PET-OMat-S (machine-learned potential) predicts that Zn2SSe (P63mc) (+3% biaxial strain in the (0001) plane, other dimensions held) has a strain energy of 17.22 meV atom⁻¹ and a mean in-plane stress σ_∥ (positive = tensile) of 3.882 GPa.
PBE predicts that rutile stannic oxide (P4₂/mnm, tetragonal) (+3% biaxial strain in the (001) plane) has a cell volume per atom of 13.4 Å³ per atom. As measured, unstrained SnO2 (P42/mnm) has a volume of 11.97 Å³/atom (diffraction).
r²SCAN gives V₆Na₃N₁₁ (P4bm, tetragonal) (+3.6% biaxial strain in the (100) plane) a cell volume per atom of 14.5 Å³ per atom.
rev-vdW-DF2 predicts that ReSnSe₄ (P3̄m1, trigonal) (at 1.5 GPa) has a magnetic moment of 0.15 μ_B/atom.